Simulation summary

Q: What does rev-vdW-DF2 give for CoI2 (P-3m1)?
A: The mean atomic volume is 26.7 A^3/atom.

Q: What does PET-MAD-S 1.6 (machine-learned potential) give for wurtzite GaN (#186)?
A: The mean atomic volume is 11.4 A^3/atom.
When GaN (P63mc) is measured, the volume is 11.52 Å³/atom (diffraction).